Calculated properties

Sc<sub>4</sub>GaC<sub>2</sub>Bi (No. 187) / DFT (PBEsol) (remark: without LO-TO splitting) / maximum zone-center phonon frequency (no LO-TO splitting) 546 cm-1
Bi<sub>3</sub>InS<sub>6</sub> (No. 160) / r2SCAN+D3(BJ) / cell parameter a 3.957 Å / length of lattice vector c 55.54 Å / theoretical density 6.179 g/cm^3 / mean NN distance 2.717 Å / shortest In–X distance (X in the first shell) 2.554 Å / largest In–ligand distance in the first coordination shell 2.845 Å
V<sub>3</sub>InGa<sub>2</sub>O<sub>9</sub> (No. 4) / PBE+U / calculated band gap on the k-point mesh, which may exceed the true gap (0 if below 0.1 eV) 0.82 eV
InSH (Pm) / rev-vdW-DF2 / atomic volume 22.8 Å³/atom
Mo<sub>2</sub>S<sub>2</sub>SeTe, freestanding sheet, +0.8% biaxial strain in its plane / HSE12s (remark: doubtful) / IP 6.11 eV
InSb (No. 63), +2% biaxial strain in the (100) plane / DFT (PBEsol) (remark: doubtful) / energy relative to the unstrained structure 7.375 meV/atom
CoRhNi<sub>10</sub> (No. 139), +1.5% shear strain between [001] and [110] / DFT (PBEsol) / DOS near E<sub>F</sub> (about ±0.4 eV) 1.429 states/eV per atom / near-E<sub>F</sub> spin polarization -56.93 % / highest spin magnetic moment among all atomic sites 1.752 μB / energy relative to the unstrained structure 1.169 meV/atom / shear stress τ 2.325 GPa
LiTi<sub>2</sub>PbO<sub>6</sub> (No. 15) / MACE-MPA-0 (machine-learned potential) / atomic volume 14.1 Å³/atom
BaCaAg<sub>2</sub>Te<sub>2</sub>F<sub>2</sub> (No. 99) / PET-MAD-S 1.6 (machine-learned potential) / G<sub>H</sub> 21.01 GPa / Young's modulus E in the Hill approximation 55.40 GPa / elastic stiffness coefficient c<sub>11</sub> 91.32 GPa / elastic stiffness coefficient c<sub>12</sub> 30.73 GPa / elastic stiffness coefficient c<sub>13</sub> 39.57 GPa / elastic stiffness coefficient c<sub>33</sub> 60.44 GPa
FePt (No. 221) / vdW-DF-cx (remark: not the ground state) / DOS near E<sub>F</sub> (about ±0.2 eV) 1.400 states/eV per atom / average band velocity magnitude at E<sub>F</sub> 3.145 10⁵ m/s / near-E<sub>F</sub> spin polarization -82.02 % / highest spin magnetic moment among all atomic sites 2.958 μB; vs measured: FePt (chemically ordered): ordered moment = 2.8 μB (for Fe, neutron diffraction)
Fe3As2O8 (P-1) / SCAN+rVV10 / calculated band gap E<sub>g</sub> 0.54 eV
Ba3SrGe2O6 (P-3m1), +2% biaxial strain in the (10-10) plane / PET-OMat-S (machine-learned potential) / energy relative to the unstrained structure 3.367 meV/atom / mean in-plane stress σ<sub>∥</sub> (positive = tensile) 1.682 GPa
C<sub>14</sub>H<sub>4</sub>Te<sub>12</sub> (No. 2), on the lattice of C14H4Se12 / optB88-vdW / DOS near E<sub>F</sub> (about ±0.4 eV) 0.140 states/eV per atom
wurtzite MgTe, -1.5% uniaxial strain along [11-20] / DFT (PBEsol) / average electron effective mass 0.17 m_e
AuInGeSe<sub>4</sub> (No. 82) / r2SCAN50 / calculated E<sub>g</sub> (direct) 3.685 eV
SrTiSb<sub>2</sub> (No. 166) / r2SCAN meta-GGA / calculated band gap E<sub>g</sub> 0.00 eV
Zn<sub>4</sub>InGaO<sub>7</sub> (No. 194) / DFT (PBEsol) / calculated band gap E<sub>g</sub> 0.96 eV; vs measured: Zn4InGaO7 (amorphous): optical gap = 2.85 eV (298 K, nominal target composition, film Zn content differs, Tauc plot)
CsMg3ZnPAs2 (Pmm2), -1.5% biaxial strain in the (010) plane / GW (G₀W₀@r2SCAN) / energy at which optical absorption first reaches 10 per micrometre 3.181 eV / R(589 nm) 24.48 % / refractive index n (λ = 589 nm) 2.957 / imaginary part of the refractive index at 589 nm 0.049 / refractive index n (λ = 193 nm) 1.469 / imaginary part of the refractive index at 193 nm 2.347
FeCoPd<sub>2</sub> (No. 47) / SevenNet-l3i5 (machine-learned potential) / formation energy per atom -0.03 eV atom⁻¹
Ba<sub>2</sub>CaB<sub>6</sub>O<sub>12</sub> (No. 148) / DFT (PBEsol) / formation energy per atom -2.79 eV atom⁻¹
MgZnGa2Al2O8 (Imm2), -0.5% biaxial strain in the (001) plane / r2SCAN meta-GGA (remark: doubtful) / directionally averaged hole effective mass (harmonic mean) 3.198 m_e
YAB (YAl<sub>3</sub>B<sub>4</sub>O<sub>12</sub>), at 16 GPa / HSE06 hybrid DFT / calculated E<sub>g</sub> (direct) 7.624 eV; vs measured: YAl3B4O12 (R32) at ambient pressure: optical gap = 7.29 eV (vacuum-ultraviolet transmission cutoff)
MgGa<sub>2</sub>SnO<sub>6</sub> (No. 164) / HSE06+D3 / calculated E<sub>g</sub> (direct) 2.132 eV / 50th-percentile optical transition energy 11.74 eV
SrFe2O6 (P63/mcm) / HSE06 hybrid DFT (remark: not the ground state) / highest spin magnetic moment among all atomic sites 2.769 μB
Ta<sub>3</sub>VIr<sub>2</sub> (No. 42), on the lattice of Ta3VCo2 / DFT (PBEsol) / calculated band gap E<sub>g</sub> 0.00 eV
W<sub>5</sub>MoN<sub>6</sub> (No. 156), -2% biaxial strain in the (0001) plane / DFT (PBEsol) / DOS near E<sub>F</sub> (about ±0.4 eV) 0.636 states/eV per atom / energy relative to the unstrained structure 13.96 meV/atom / mean in-plane stress σ<sub>∥</sub> (positive = tensile) -10.07 GPa
Mn<sub>3</sub>Co<sub>3</sub>Ni<sub>2</sub> (No. 71) / r2SCAN meta-GGA (remark: doubtful) / G<sub>H</sub> 79.23 GPa / Young's modulus E in the Hill approximation 205.0 GPa / Poisson's ratio (Voigt–Reuss–Hill average) 0.293 / longitudinal sound velocity v<sub>l</sub> (polycrystalline) 5.766 km/s / isotropic aggregate V<sub>S</sub> 3.118 km/s / elastic Debye temperature θ<sub>D</sub> 456.5 K
Zn2SSe (R3m), at 1.5 GPa / r2SCAN meta-GGA / cell parameter a 3.881 Å / length of lattice vector c 19.03 Å / theoretical density 4.853 g/cm^3 / mean NN distance 2.346 Å / shortest Zn–X distance (X in the first shell) 2.313 Å / largest Zn–ligand distance in the first coordination shell 2.438 Å
ordered Cd<sub>0.2</sub>Zn<sub>0.8</sub>O (No. 139), -1% biaxial strain in the (001) plane / r2SCAN meta-GGA / energy relative to the unstrained structure 1.597 meV/atom / mean in-plane stress σ<sub>∥</sub> (positive = tensile) -2.504 GPa
YAgS<sub>2</sub> (No. 12) / PET-OMAD-S (machine-learned potential) / formation energy per atom -1.37 eV atom⁻¹
Cu<sub>4</sub>S<sub>3</sub> (No. 141) / DFT-LDA / DOS near E<sub>F</sub> (about ±0.4 eV) 0.404 states/eV per atom
CuSF (No. 12) / SevenNet-0 (machine-learned potential) (remark: doubtful: it includes the strain energy of another functional's geometry) / formation energy per atom -0.61 eV atom⁻¹